## Co3Ag [P-6m2, No. 187]
hybrid DFT (HSE06) results
theoretical band gap: 0.00 eV

## SrRhNiSb2(100) surface [P4/nmm, No. 129], slab thickness = 4.5 Å
MACE-MPA-0 (machine-learned potential) results
surface energy γ: 0.71 J/m2

## 3R beta-CuCNS [R3m, No. 160], Ti replacing Cu (Ti_Cu), 1 in every 16 substituted
DD-RSH-CAM results
remark: doubtful
theoretical maximum gap around the Fermi energy: 2.123 eV
lab value: undoped CuCNS (beta, hexagonal (rhombohedral), R3m): band gap 3.6 eV (powder, UV-visible absorption)

## V3Cr3Ge2 [R32], (10-10) surface, 9.4 Å film
hybrid DFT (HSE06) results
theoretical band gap: 0.00 eV

## RuSeTe(001) surface [P21/c, No. 14], slab thickness = 12.3 Å
hybrid DFT (HSE06) results
surface energy γ: 0.83 J/m2

## LaZnAsN [P63mc], (11-20) surface, 10.0 Å film
DFT (r2SCAN) results
surface energy γ: 0.77 J/m2

## Mn2Pd4SnSb [R-3m, No. 166]
DFT-LDA results
DOS within ~0.4 eV of E_F: 0.496 states/eV per atom
spin polarisation in the vicinity of the Fermi level: -14.72 %
largest atomic spin magnetic moment: 4.064 Bohr magnetons

## Cr7Se8 [C2/m, No. 12]
hybrid DFT (HSE06) results
largest atomic spin magnetic moment: 3.553 Bohr magnetons

## LaAuAsH [P3m1, No. 156]
DFT (PBEsol) results
bulk modulus B_0: 89 GPa

## Nb6Mo5Ru [Immm], (001) surface, 13.5 Å film
DFT (r2SCAN) results
DOS within ~0.2 eV of E_F: 0.694 states/eV per atom

## BaNiF6, (11-20) film, about 11 Å thick
DFT (PBEsol) results
lattice parameter along the a axis: 4.811 Å
b-axis lattice constant: 6.249 Å
average nearest-neighbor distance: 1.902 Å
thickness between the outermost atoms: 9.811 Å

## Ba2Sr6Au [Fm-3m, No. 225], neutral interstitial Ba (Ba_i), 36-atom supercell, elemental reference states
DFT (r2SCAN) results
formation enthalpy: 1.71 eV

## Li12Nb4PO13 [P1, No. 1]
DFT (r2SCAN) results
theoretical HOMO-LUMO gap: 0.000 eV

## C14 Laves phase ScTc2(10-10) surface [P63/mmc, No. 194], slab thickness = 13.5 Å
GAM results
remark: doubtful: it includes the strain energy of another functional's geometry
surface energy γ: 2.34 J/m2

## La5AuSn2 [Pbam, No. 55], As replacing Sn (As_Sn), 1 in every 8 substituted
DFT (r2SCAN) results
substitution energy E_sub: -0.98 eV

## Ti2Ru4PtAl3(11-20) surface [R3m, No. 160], slab thickness = 6.4 Å
r2SCAN+SOC results
work function φ: 4.67 eV

## Sc2Ir5P2 [P4/mmm, No. 123], Au replacing Ir (Au_Ir) (14-fold site), 1 in every 20 substituted
r2SCAN+SOC results
DOS within ~0.4 eV of E_F: 0.308 states/eV per atom

## L21 Zr2TiAl(110) surface, slab thickness = 7.2 Å
DFT (PBEsol) results
work function φ: 4.17 eV

## RbLaS2(11-20) surface [R-3m, No. 166], slab thickness = 6.4 Å
DFT (r2SCAN) results
ionization potential: 4.15 eV

## RhAl6Ge2 [P-62m, No. 189]
PET-OMat-S (machine-learned potential) results
remark: without LO-TO splitting
highest phonon wavenumber at q = 0 (without LO–TO splitting): 322 cm^-1

## Cs2HfBr4ClI [I4mm]
DFT (PBEsol) results
volume per atom: 36.0 Å^3/atom

## zinc orthovanadate [Cmce, No. 64], Re replacing vanadium (Re_V), 1 in every 4 substituted
BEEF-vdW results
total magnetic moment per cell: 1.999 Bohr magnetons
largest atomic spin magnetic moment: 1.305 Bohr magnetons

## In3Te4 [R-3m, No. 166], Bi replacing In (Bi_In) (site 1 of 2), 1 in every 12 substituted
DFT (r2SCAN) results
DOS within ~0.4 eV of E_F: 0.268 states/eV per atom

## CaPtGa [P-6m2, No. 187], neutral Pt on the Ga site (Pt_Ga), 36-atom supercell, elemental reference states
DFT (PBEsol) results
formation enthalpy: 0.29 eV

## Ir6NiGa5(001) surface [Immm, No. 71], slab thickness = 19.1 Å
DFT (PBEsol) results
surface energy γ: 1.56 J/m2

## Nb4Rh5As5 [I-4, No. 82], Se replacing As (Se_As) (8-fold site), 1 in every 15 substituted
hybrid DFT (HSE06) results
remark: doubtful: it includes the strain energy of another functional's geometry
substitution energy E_sub: 0.81 eV

## strontium zirconate(001) surface [C2/c, No. 15], slab thickness = 11.1 Å
optB86b-vdW results
CBM depth below vacuum: 2.12 eV

## BaVSn2F8(110) surface [P-1, No. 2], slab thickness = 10.4 Å
vdW-DF2 results
theoretical band gap: 0.00 eV

## TiNbVSn [F-43m, No. 216], neutral Nb on the Ti site (Nb_Ti), 32-atom supercell
BEEF-vdW results
remark: doubtful: the moment doesn't fit the electron count, so bands are partly filled on this k-mesh
total magnetic moment per cell: 1.331 Bohr magnetons
largest atomic spin magnetic moment: 1.166 Bohr magnetons

## ZrHg [P4/mmm]
vdW-DF results
DOS within ~0.4 eV of E_F: 0.976 states/eV per atom

## LuAlB2O6 [R-3], Zn substituting for Al, 1 in 4
DFT (r2SCAN) results
total magnetic moment per cell: 1 Bohr magnetons
largest atomic spin magnetic moment: 0.120 Bohr magnetons

## ordered Ba0.5Sr0.5Au2(11-20) surface [P6/mmm, No. 191], slab thickness = 4.8 Å
PBEsol+D3(BJ) results
DOS within ~0.2 eV of E_F: 0.273 states/eV per atom